First-principles data

Al2O3 [R3m], (11-20) surface, 10.6 Å film | HSE06@PBE | electron affinity χ 3.04 eV; vs expt.: Al2O3 (phase not stated): electron affinity 1.92 eV
rh-In₂O₃, (0001) facet, thickness t = 12.1 Å | GGA-PBE | electron affinity χ 4.99 eV; vs expt.: In2O3 (Ia-3): electron affinity 4.3 eV
ZnAs [Pbca, orthorhombic], (0 1 0) facet, thickness t = 3.7 Å | GGA-PBE | electron affinity χ 3.61 eV
alpha-SnO, isolated sheet, N = 3 layers | LDA | electron affinity χ 4.07 eV; vs expt.: SnO (P4/nmm): electron affinity 3.8 eV (printed film about 4 nm thick, UPS)
ordered Sn₀.₅Ge₀.₅N [Ima2, orthorhombic], (0 1 0) facet, thickness t = 7.7 Å | HSE06+D3(BJ) | electron affinity χ 2.98 eV
CdHgSeTe [P3m1, trigonal], (11-20) facet, thickness t = 4.5 Å | r²SCAN | electron affinity χ 3.60 eV
ordered Sn₀.₇₅Si₀.₂₅S₂ [C2/m, monoclinic], isolated sheet, 1 monolayer | LDA | electron affinity χ 5.71 eV
SrBiO₂I [Cmcm, orthorhombic], (1 0 0) facet, thickness t = 11.7 Å | GGA-PBEsol | electron affinity χ 4.42 eV
WSTe [R3m, rhombohedral], isolated sheet, 1 monolayer | optB88-vdW (remark: doubtful) | electron affinity χ 3.28 eV
wurtzite AlP [P63mc], (10-10) surface, 10.1 Å film | GGA-PBE | electron affinity χ 3.86 eV
rock-salt SnTe [Fm-3m], (001) surface, 18.9 Å film | GGA-PBE | electron affinity χ 3.67 eV; vs expt.: SnTe (cubic, Fm-3m): electron affinity 4.5 eV (298 K)
Ge2STe [Cm], (010) surface, 4.0 Å film | optB88-vdW | electron affinity χ 4.18 eV
alpha-GeSe, isolated sheet, 1 monolayer | LDA | electron affinity χ 3.69 eV; vs expt.: GeSe (Pnma): electron affinity 4.27 eV (ionisation energy less the band gap)
ordered In₀.₅Ga₀.₅S [R3m, rhombohedral], isolated sheet, 1 monolayer | HSE06@PBE (remark: doubtful) | electron affinity χ 4.21 eV
TiCoBi [F-43m, cubic], (1 1 0) facet, thickness t = 10.5 Å | GGA-PBEsol | electron affinity χ 4.03 eV
SnGe₂N₄ [P2₁/m, monoclinic], (0 1 0) facet, thickness t = 4.8 Å | GGA-PBEsol | electron affinity χ 5.86 eV